Computed values

r2SCAN predicts that CoRbO$_2$ (Cmce) has a net spin moment of 0.00 μB per atom.
r2SCAN predicts that SrBe$_2$P$_2$O$_8$ (R3) has a ΔH$_f$ of -2.87 eV per atom.
r2SCAN+rVV10 gives CsRuCl3 (Pm-3m) a mass density of 4.68 g/cm3, an energy relative to the most stable decomposition products of 258 meV per atom, an energy of cohesion of 3.49 eV per atom and an electronic density of states at the Fermi level N(E$_F$) of 0.86 per eV per atom.
r2SCAN+rVV10 gives Zn$_2$Cs$_4$TeS$_3$ (Cm) a cell volume per atom of 33.9 Å³/atom.
r2SCAN+rVV10 gives B2O3 (R-3c) a net spin moment of 0.00 μB per atom.
r2SCAN predicts that Mo$_2$NiO$_7$ (P2$_1$) has a ΔH$_f$ of -1.85 eV per atom.
PBE gives selenium (I4$_1$/acd) a cell volume per atom of 50.9 Å³/atom. In experiments on Se (P21/c), the volume is 29.81 Å³/atom (299 K, diffraction).
r2SCAN+U predicts that MnB$_2$O$_4$ (I$\bar{4}$) has a bulk modulus of 184 GPa, a shear modulus of 94 GPa and a modulus of elasticity of 241 GPa.
r2SCAN+U predicts that MoP$_2$O$_7$ (P2$_1$) has a maximum spin polarization of the current over all directions of 0.0 %, a largest altermagnetic band splitting of 0.00 eV, a mean altermagnetic spin-splitting energy ⟨ΔE⟩ of 0.000 eV and an altermagnetic (AM) stabilisation energy ΔE = min(E$_{non}$-AM) − min(E$_{AM}$) of -2.3 meV per magnetic atom.
r2SCAN gives MnVGe$_2$ (P2$_1$) a maximum local moment m$_{max}$ of 3.25 μ_B, a saturation magnetisation μ_0M_s of 0.00 T, an absolute value of the spin polarization at E$_F$ of 0.0 % and an energy of the lowest non-ferromagnetic order relative to the ferromagnetic state of -4 meV per magnetic atom.
HSE06 predicts that KZnP (P63/mmc) has a cell volume per atom of 24.7 Å³/atom. Experiment gives KZnP (P63/mmc) a volume of 24.48 Å³/atom (diffraction).
r2SCAN gives Be$_9$Ni (R$\bar{3}$m) a net spin moment of 0.00 μB per atom.
r2SCAN predicts that K$_2$BaO$_4$ (C2/m) has a net spin moment of 0.00 μB per atom.
r2SCAN gives FeCrSi$_2$ (P2$_1$) a mass density of 5.87 g/cm3, an energy relative to the most stable decomposition products of 47 meV per atom, an energy of cohesion of 4.58 eV per atom and an electronic density of states at the Fermi level N(E$_F$) of 0.23 per eV per atom.
a learned potential, on a structure that the potential relaxed and DFT didn't gives Li3BiF6 (P63/m) a volume of the MLFF-optimized structure without DFT optimization of 11.88 Å³/atom, a formation energy from a machine-learning potential on its own relaxed structure without DFT relaxation of -2.806 eV per atom and an energy relative to competing phases from a machine-learning potential, on a geometry optimized with the potential but not with DFT of 76 meV per atom.
r2SCAN predicts that SrRuF5 (C2/c) has a ΔH$_f$ of -2.86 eV per atom.